DFT results

At the r²SCAN level, the (001) facet of pyroxene SrCoGe2O6 (t_film = 7.9 Å) shows a calculated band gap of 1.80 eV. At the LDA level, the (100) surface of NiPS in Pca21 (10.9 Å film) shows a calculated band gap of 0.00 eV. At the HISS level, a slab cut parallel to the (110) plane of CaZnIn4 (around 13 Å in thickness, indices relative to the ordered structure's axes, outermost Ca exchanged for Mg) shows a calculated band gap of 0.00 eV. At the r2SCAN+D3(BJ)-ATM level, the (100) facet of B3N2P in I-4m2 (t_film = 8.3 Å) shows a calculated band gap of 0.36 eV. According to HSE06, the (010) facet of CdHg4S5 in Cm (t_film = 4.2 Å) has a calculated band gap of 2.19 eV. At the HSE06 level, RuCuGa2 in P4/mmm shows a calculated band gap of 0.00 eV. According to vdW-DF3-opt1, a 2D form of In2Ga6Se7S in Cm (2L) has a calculated band gap of 1.34 eV. According to r²SCAN, the (100) facet of BaCrS2 in P4/nmm (t_film = 6.8 Å) has a calculated band gap of 0.00 eV. According to r²SCAN, the (100) facet of Th2NBiO in I-4m2 (t_film = 8.1 Å) has a calculated band gap of 0.00 eV. According to PBEsol+D3(BJ), the (010) facet of RbTlCdSe2 in C2/m (t_film = 4.4 Å) has a calculated band gap of 2.19 eV. At the HSE06 level, the (101) facet of Rh5Cu in P4/mmm (t_film = 5.2 Å) shows a calculated band gap of 0.00 eV. According to HSE06, CaMg2S3 in P-3m1 has a calculated band gap of 3.86 eV. At the LDA level, a 2D form of RhGaSe3 in P2_1/m (1 layer thick) shows a calculated band gap of 0.72 eV. According to r²SCAN, the (100) surface of Cs2SnBr4I2 in I4/mmm (7.9 Å film) has a calculated band gap of 1.63 eV. In the lab, Cs2SnBr4I2 (alloy, Fm-3m) shows an optical gap of 1.63 eV (film, UV-vis-NIR absorption edge). At the HSE06 level, the (110) facet of MgFe4Rh5 in P4/mmm (t_film = 8.4 Å) shows a calculated band gap of 0.00 eV. According to HSE06, the (11-20) facet of Ti2NbMoC4 in R-3m (t_film = 6.1 Å) has a calculated band gap of 0.00 eV. According to HSE06, CoTi2Si2 in P4/mbm has a calculated band gap of 0.00 eV. At the r²SCAN level, the (110) facet of Ag3Cu7 in Pmmm (t_film = 6.1 Å) shows a calculated band gap of 0.00 eV. At the EV93 level, AlSn4 in Ccce shows a calculated band gap of 0.00 eV. At the HSE06 level, the (100) facet of CaMgGa2Al in I-4m2 (t_film = 4.2 Å) shows a calculated band gap of 0.00 eV. According to HSE06+D3, a sheet of HfTiS4 in C2/m (1 layer) has a calculated band gap of 1.26 eV. At the r2SCAN-L level, Mg2Zn2S3Te in Cm shows a calculated band gap of 1.61 eV. According to PBEsol, the (100) facet of TbNi2Ge2 in I4/mmm (t_film = 8.0 Å) has a calculated band gap of 0.00 eV. According to r²SCAN, the (10-10) surface of Sc4AgCu2Ga in R-3m (5.4 Å film) has a calculated band gap of 0.00 eV.